First-principles data

At the revPBE+D3 level, La4Ni3O10 (space group Cmce) (remark: in its own antiferromagnetic order) shows a total magnetic moment per atom of 0.00 Bohr magnetons per atom.

In the lab, Co3S4 (Fd-3m) shows a volume of 14.84 Å³/atom (diffraction). At the LDA level, spinel Co3S4 shows a V/N of 13.3 Å^3/atom.

In the lab, MnS (Fm-3m) shows a formation enthalpy of -51.2 kcal/mol, or -1.11 eV/atom (α, 298 K). According to revPBE, alpha-MnS (space group Fm-3m) has a formation energy of -0.56 eV/atom.

As measured, AlBr3 (P21/c) has a volume of 33.86 Å³/atom (diffraction). According to optB86b-vdW, AlBr3 (space group No. 14) has a V/N of 32.2 Å^3/atom.

Measurements on ZnMoO4 (P-1) find a formation enthalpy of -1139.7 kJ/mol. According to B3LYP, alpha-ZnMoO4 has a formation energy of -2.03 eV/atom.

According to PBE0, Bi4Si3O12 (space group No. 220) has a modulus of elasticity in shear (isotropic) of 54.2 GPa, an isotropic modulus of elasticity E of 123 GPa, an aggregate Poisson's ratio of 0.139, a C11 of 131 GPa, a C12 of 19.8 GPa and a C13 of 19.8 GPa.

In the lab, Ni (Fm-3m) shows an ordered moment of 0.62 μB (for Ni, neutron scattering). At the r2SCAN+D4 level, Ni shows a spin moment per Ni atom of 0.81 μ_B.

When WB2 (P63/mmc) is measured, a = 2.983, c = 13.879 Å (hexagonal). According to r2SCAN+rVV10, hP12-WB2 has an a of 3.005 Å and a cell length c of 13.956 Å.

According to MS2, perovskite NaMnF3 has a spin moment per Mn atom of 4.18 μ_B.

Experimentally, CeC2 (I4/mmm) has a formation enthalpy of -97.1 kJ/mol (tetragonal, 298 K). According to PBE, tetragonal CeC2 (space group No. 139) has a formation energy of -0.16 eV/atom.

In experiments on TeO2 (P41212), the smallest direct gap is 3.79 eV (alpha-TeO2 (paratellurite), powder, diffuse reflectance spectroscopy). According to r2SCAN+D4, α-TeO2 (space group P41212) has a theoretical smallest direct band-gap energy E_g,dir of 3.53 eV.

According to LAK, pseudo-hollandite TlCr5Se8 has a total magnetic moment per atom of 1.07 Bohr magnetons per atom.

Experiment gives RbInS2 (C2/c) a volume of 29.33 Å³/atom (diffraction). According to r2SCAN+rVV10, RbInS2 (space group No. 15) has a V/N of 29.4 Å^3/atom.

At the rev-vdW-DF2 level, hexagonal Laves phase NbFe2 shows a total magnetic moment per atom of 0.14 Bohr magnetons per atom.

At the HSEsol level, inverse spinel NiFe2O4 (space group No. 74) shows a V/N of 10.1 Å^3/atom.

When TmCd (Pm-3m) is measured, a = 3.663 Å (CsCl type, 298 K). At the r2SCAN+rVV10 level, CsCl-type TmCd (space group No. 221) shows an a of 3.647 Å.